Formula; Space group; Case; Theory; Result; experimental value
Y2LuGaN; P4/mmm; -; r²SCAN+SOC; DOS near E_F (about ±0.2 eV) 0.375 states/eV per atom; -
rhombohedral antimony; -; (10-10) in-plane biaxial strain of -1.5%; DFT (r2SCAN); "DOS near E_F (about ±0.2 eV) 0.056 states/eV per atom; strain energy 2.313 meV atom⁻¹; mean in-plane stress σ_∥ (positive = tensile) -0.753 GPa"; -
HfGa2; P6/mmm; -; DFT (LDA); "DOS near E_F (about ±0.2 eV) 0.184 states/eV per atom; avg. Fermi velocity v_F 5.159 10⁵ m/s"; -
Ru2Cu2Zn3Cd; Fmmm; -; vdW-DF3-opt1; DOS near E_F (about ±0.2 eV) 0.426 states/eV per atom; -
Nb3C; Cmcm; lattice fixed to that of V3C; hybrid DFT (HSE06); DOS near E_F (about ±0.2 eV) 0.346 states/eV per atom; -
OsOI2; Immm; -; r²SCAN+rVV10; "DOS near E_F (about ±0.2 eV) 0.369 states/eV per atom; avg. Fermi velocity v_F 5.860 10⁵ m/s"; -
CoNiCuSn2; P3m1; -1% biaxial strain in the (11-20) plane; vdW-DF-cx; "DOS near E_F (about ±0.2 eV) 0.598 states/eV per atom; strain energy 2.066 meV atom⁻¹; mean in-plane stress σ_∥ (positive = tensile) -2.340 GPa"; -
Sr2MgAlIn2; Cm; -; hybrid DFT (HSE06); DOS near E_F (about ±0.2 eV) 0.351 states/eV per atom; -
Zr2Cr3Ir; R-3m; lattice fixed to that of Zr2V3Ir; DFT (PBEsol); DOS near E_F (about ±0.2 eV) 1.229 states/eV per atom; -
boron monoselenide (BSe); Fm-3m; -; DFT (LDA); "DOS near E_F (about ±0.2 eV) 0.270 states/eV per atom; avg. Fermi velocity v_F 14.22 10⁵ m/s"; -
HfGe; P6_3/mmc; starting from the NiAs-type structure; r²SCAN-L; "DOS near E_F (about ±0.2 eV) 0.332 states/eV per atom; avg. Fermi velocity v_F 5.039 10⁵ m/s; energy relative to the Fm-3m phase 86.93 meV atom⁻¹"; -
VPtSi; P6_3/mmc; -; DFT (r2SCAN); "DOS near E_F (about ±0.2 eV) 0.491 states/eV per atom; spin polarization near the Fermi level 34.87 %; maximum site-projected spin moment 2.197 μB"; -
ZnCuAl; Ama2; -; WC; DOS near E_F (about ±0.2 eV) 0.144 states/eV per atom; -
CrB-type ScSi; Cmcm; -; TM; "DOS near E_F (about ±0.2 eV) 0.507 states/eV per atom; avg. Fermi velocity v_F 4.433 10⁵ m/s"; -
D03 Fe3Ge; -; uniaxially strained by +2.4% along [111], zero transverse strain; r²SCAN+rVV10; "DOS near E_F (about ±0.2 eV) 0.815 states/eV per atom; avg. Fermi velocity v_F 3.429 10⁵ m/s; spin polarization near the Fermi level -53.45 %; maximum site-projected spin moment 2.720 μB; strain energy 5.733 meV atom⁻¹; σ_uniaxial (tensile > 0) 6.166 GPa"; unstrained Fe3Ge (Pm-3m): ordered moment = 2.2 μB (for Fe, magnetization and Mossbauer spectroscopy)
WGe; P213; -1.5% uniaxial strain along [111]; DFT (PBEsol); "DOS near E_F (about ±0.2 eV) 0.612 states/eV per atom; strain energy 3.529 meV atom⁻¹; σ_uniaxial (tensile > 0) -4.958 GPa"; -
Ba2AlAu; Amm2; -; DFT (LDA); "DOS near E_F (about ±0.2 eV) 0.750 states/eV per atom; avg. Fermi velocity v_F 3.083 10⁵ m/s"; -
HfTaAsP; P-6m2; -; DFT (LDA); DOS near E_F (about ±0.2 eV) 0.425 states/eV per atom; -
ZrPdAl2; Cmcm; -; DFT (r2SCAN); DOS near E_F (about ±0.2 eV) 0.394 states/eV per atom; -
titanium monoselenide (TiSe); P-6m2; -; BEEF-vdW; "DOS near E_F (about ±0.2 eV) 0.237 states/eV per atom; avg. Fermi velocity v_F 2.030 10⁵ m/s"; -
AlB2-type zirconium diboride; -; [1-100] axis strained uniaxially by -2.4%; SCAN+rVV10; "DOS near E_F (about ±0.2 eV) 0.092 states/eV per atom; strain energy 10.58 meV atom⁻¹; σ_uniaxial (tensile > 0) -14.11 GPa"; -
GaAl2PN2; P3m1; -; MVS; DOS near E_F (about ±0.2 eV) 0.068 states/eV per atom; -
Ru2Pt3; R-3m; (0001) in-plane biaxial strain of +0.8%; DFT (r2SCAN); "DOS near E_F (about ±0.2 eV) 1.037 states/eV per atom; strain energy 3.513 meV atom⁻¹; mean in-plane stress σ_∥ (positive = tensile) 4.564 GPa"; -
SrNiRuGe2; I-4m2; -; r²SCAN+rVV10; DOS near E_F (about ±0.2 eV) 0.327 states/eV per atom; -